Computed values

DFT-HSE06 predicts that NaScTi2O6 [Pmc21] has a magnetic moment of 0.0 μB/atom.

DFT-r2SCAN predicts that Ge₂O₆Ti [P3̄1m] has a magnetic moment of 0.0 μB/atom.

DFT-r2SCAN gives Mn2FeNi [P4/mmm] a magnetic moment of 0.5 μB/atom.

anisotropic Eliashberg theory in PBEsol gives calcium cobalt platinum silicide (CaCoPt₂Si₂) [Cmmm] a superconducting temperature by anisotropic Eliashberg theory of 0.9 K.

DFT-r2SCAN gives PdTe [R3m] a phonon-limited resistivity at 300 K along the best direction of 17.09 μΩ cm, a ratio of the highest to the lowest resistivity by direction of 3.68, a phonon-limited resistivity at 77 K by Ziman's formula in r2SCAN of 6.61 μΩ cm, a rise of the phonon-limited resistivity with temperature at 300 K in r2SCAN of 0.347 % per K, a Drude lifetime of the electrons at 300 K in r2SCAN of 10.5 fs and a plasma energy in r2SCAN of 3.75 eV.

r2SCAN, on the structure from HSE06, of the electrons alone, at long wavelengths gives cesium bismuth niobium oxide (Cs₂BiNb₅O₁₅) [P4bm] a refractive index in r2SCAN of 2.210 and a birefringence in r2SCAN of 0.168.

DFT-r2SCAN predicts that Co₄Ge₂ScSi₂Y [P4/mmm] has a density of 6.56 g/cm³, an energy above competing phases of 18 meV/atom, a cohesive energy of 5.04 eV/atom and a states at Fermi level of 0.41 per eV per atom.

r2SCAN, for the best-conducting or the mean polarisation gives lithium magnesium gold germanide (LiMg₃Au₄Ge₄) [P4̄3m] an energy of the lowest plasmon for the best-conducting or the mean polarisation of 2.59 eV.

optB86b-vdW gives SSeTa [P3m1] a volume of 20 Å³/atom.

DFT-HSE06 gives lithium tin phosphide (LiSnP) [R3m] a computed band gap of 1.1 eV.

DFT-HSE06 predicts that ThTe2 [Fm-3m] has a volume of 35 Å³/atom.

DFT-r2SCAN predicts that sodium rhenium oxide (Na₂Re₃O₉) [P3̄m1] has a magnetic moment of 0.0 μB/atom.

r2SCAN+rVV10 predicts that BrCsI₂ [Cmc2₁] has a change of the mean refractive index with pressure of 56.32 10⁻³ per GPa and a largest Brillouin figure n⁷p²/ρv of 3644 10⁻⁹ m² s/kg.

DFT-r2SCAN predicts that PdBi₂ intermetallic [Pa3̄] has a volume of 26 Å³/atom. Experimentally, PdBi2 (I4/mmm) has a volume of 24.46 Å³/atom (diffraction).

G0W0 from r2SCAN predicts that barium titanium sulfide (BaTiS₃) [P6₃mc] has a least direct gap by G0W0 from r2SCAN of 0.86 eV and an excess of the least direct gap over the band gap by G0W0 from r2SCAN of 0.00 eV. Measurements on BaTiS3 (hexagonal room-temperature phase, P63cm) find a band gap of 0.3 eV (300 K, scanning tunnelling spectroscopy).

PBEsol with the coupling to phonons gives yttrium rhodium silicide (Y₂Rh₃Si) [R3̄m] a Sommerfeld coefficient γ of 11.13 mJ/(mol K²).

r2SCAN+rVV10 predicts that sodium strontium mercury antimonide (Na₂SrHgSb₂) [Pmn2₁] has a magnetic moment of 0.0 μB/atom.

DFT-r2SCAN gives NaBaRhH6 [F-43m] (remark: without LO-TO splitting) a highest zone-center phonon of 1900 cm-1.

the Bethe-Salpeter equation (on r2SCAN's bands, from G0W0's gap) predicts that 6H-Ba₃O₉SrTa₂ has a computed photon energy of the first bright exciton (counted from G0W0's gap) of 5.32 eV.

PBEsol, harmonic predicts that BaAu₄In₄ intermetallic [I422] (element: Ba) has a lowest optical phonon at Γ (negative if imaginary) by PBEsol of -27 cm⁻¹, a highest phonon at Γ without the LO shift by PBEsol of 187 cm⁻¹, a lowest phonon among the waves that double the cell (negative if imaginary) by PBEsol of -37 cm⁻¹, a most imaginary phonon (negative, or 0 if there is none) by PBEsol of -37 cm⁻¹ and a top of the phonon spectrum by PBEsol of 188 cm⁻¹.

r2SCAN, of the electrons alone, at long wavelengths predicts that rubidium indium telluride (RbInTe₂) [I4/mcm] has a birefringence of 0.431 and a refractive index of 2.536.

rev-vdW-DF2 gives thallium lutetium platinum telluride (Tl₂LuPtTe₄) [R3̄m] a volume of 30 Å³/atom.

DFT-r2SCAN predicts that yttrium molybdenum oxide (Y₆MoO₁₂) [R3̄] (remark: without LO-TO splitting) has a highest zone-center phonon of 761 cm-1.

DD-r2SCANH with spin-orbit coupling gives Ag₃PS₄ [I4̄2m] a computed band gap of 2.4 eV. In experiments on Ag3PS4 (Pmn21), the band gap is 2.43 eV (powder, diffuse reflectance).